Computed values

Formula; Symmetry; Functional; Result; measured
tetragonal RuRhGaGe2; P-4c2; hybrid DFT (HSE06); computed E_g (direct) 0.48 eV; -
orthorhombic Gd3AlO6; Cmc21; DFT (r2SCAN); computed E_g (direct) 4.63 eV; -
orthorhombic BaLuO2Cl; Cmcm; hybrid DFT (HSE06); "computed E_g (direct) 5.21 eV; density ρ 6.34 g/cc"; -
trigonal Ca6AuN3Br2; P-3m1; hybrid DFT (HSE06); computed E_g (direct) 1.60 eV; -
cubic Fr2TeAt6; Fm-3m; hybrid DFT (HSE06); computed E_g (direct) 1.50 eV; -
orthorhombic Ag5AsSe4I2; Amm2; hybrid DFT (HSE06); computed E_g (direct) 1.27 eV; -
triclinic Na2As2Se3S; P1; hybrid DFT (HSE06); computed E_g (direct) 1.90 eV; -
monoclinic lanthanum diselenide (LaSe2); P21/c; hybrid DFT (HSE06); computed E_g (direct) 1.29 eV; -
monoclinic Ca2H(BH4)3; Pm; hybrid DFT (HSE06); computed E_g (direct) 4.97 eV; -
tetragonal K5ScS4; I-4; hybrid DFT (HSE06); computed E_g (direct) 3.21 eV; -
trigonal LiRhS2; P-3m1; DFT (r2SCAN); computed E_g (direct) 1.29 eV; -
rhombohedral KYSe2; R-3m; hybrid DFT (HSE06); computed E_g (direct) 3.67 eV; -
trigonal SrHgSbH; P3m1; r²SCANh; "computed E_g (direct) 0.94 eV; density ρ 7.15 g/cc; decomposition energy ΔE_d (compound minus competing phases) 38 meV atom⁻¹"; -
beta-LiAsSe2; -; hybrid DFT (HSE06); computed E_g (direct) 1.06 eV; band gap 1.11 eV (powder)
orthorhombic LiGe2N3; Cmc21; hybrid DFT (HSE06); "computed E_g (direct) 4.43 eV; density ρ 4.88 g/cc"; band gap 4.16 eV
trigonal SbP6Cl3; P31m; hybrid DFT (HSE06); computed E_g (direct) 2.03 eV; -